Simulation summary

crystal  space group  system  method  remark  result  measured
Cd3P8Zn  P21  -  DFT-r2SCAN  -  average volume per atom 22.4 Å^3/atom  -
Zn2Be2Se3S  Pmn21  -  DFT-HSE06  -  calculated min. direct gap 3.69 eV  -
Dy10O34Si9Ti  Cm  (31-2)-oriented surface  DFT-r2SCAN  may be polar  specific surface energy 1.36 J/m2  -
As4Cs2In2K2Zn  Pccm  -  DFT-r2SCAN  -  net magnetization 0.00 Bohr magnetons per atom  -
FeMg2N6Ti3  Pmma  -  DFT-r2SCAN  -  formation energy from the elements -1.34 eV atom⁻¹  -
anticotunnite Li2O  -  -  DFT-HSE06  -  calculated min. direct gap 7.49 eV  -
Ba2MgO9SrTa2  P3m1  (10-10)-oriented surface  DFT-r2SCAN  -  specific surface energy 1.28 J/m2  -
CuNbO3  C2/m  -  DFT-r2SCAN  -  average volume per atom 14.4 Å^3/atom  volume 13.54 Å³/atom (diffraction)
GaF3  Cmcm  interstitial Ag  DFT-r2SCAN  may include the filling of a band  single-atom silver binding energy in the host -2.53 eV  -
AcPtSn  P-62m  -  DFT-r2SCAN  -  shear modulus G 38 GPa; Young's modulus 99 GPa  -
BaP2Re2  I4/mmm  -  DFT-r2SCAN  -  formation energy from the elements -0.63 eV atom⁻¹  -
Ac2Pd6Si  P-3m1  -  DFT-r2SCAN  -  average volume per atom 19.7 Å^3/atom  -
CaTbTl2  P4/mmm  (100) surface  RPBE  on the TbTl side of (100), next to Tb and Tl, at a higher saddle than the lowest, with the bond at 1.40 Å  N2 dissociation TS energy (RPBE) 0.31 eV  -
Be2MgPo5Zn2  C2  -  r2SCANh  -  formation energy from the elements -0.38 eV atom⁻¹  -
KNbSi3O9  P-6c2  -  DFT-r2SCAN  -  ρ_calc 3.05 g/cm^3; energy relative to competing phases 5 meV per atom; cohesive energy E_c 6.27 eV atom⁻¹  -
GePt2Si  P21  -  DFT-r2SCAN  -  net magnetization 0.00 Bohr magnetons per atom  -
AlHfF7  Pnma  (010) surface  DFT-r2SCAN  -  specific surface energy 0.93 J/m2  -
La5Zn2O2  Ima2  -  r2SCAN+rVV10  -  elongation of the Wulff shape 1; equilibrium morphology flatness 1.04; percentage area of the main crystallographic form in the equilibrium habit 15 %; mean specific surface energy of the Wulff polyhedron 1.00 J/m2; formation energy E_f of 5 nm NPs -1.266 eV atom⁻¹; equilibrium crystal shape (ECS) sphericity Ψ 0.97  -
Au2CaTe2  P-3m1  -  r2SCAN+rVV10  -  ρ_calc 8.13 g/cm^3; cohesive energy E_c 3.61 eV atom⁻¹; density of states at the Fermi energy 0.026 per eV per atom  -
K4O25W6Zn5  R3  -  DFT-r2SCAN  -  net magnetization 0.00 Bohr magnetons per atom  -
olivine-type Mg2Se4Si  -  start: r²SCAN  G0W0 from r2SCAN  -  minimum direct G0W0 band gap (r2SCAN starting point) 3.85 eV; minimum direct gap minus fundamental gap from G0W0 on top of r2SCAN 0.00 eV  -
Ga3Mo2  P4/mbm  -  DFT-r2SCAN  -  formation energy from the elements 0.12 eV atom⁻¹  -
CuMo14O77V13  P1  -  r2SCAN+rVV10  -  average volume per atom 13.4 Å^3/atom  -
F4KLa  I41/amd  -  DFT-r2SCAN  -  bulk modulus K 61 GPa  -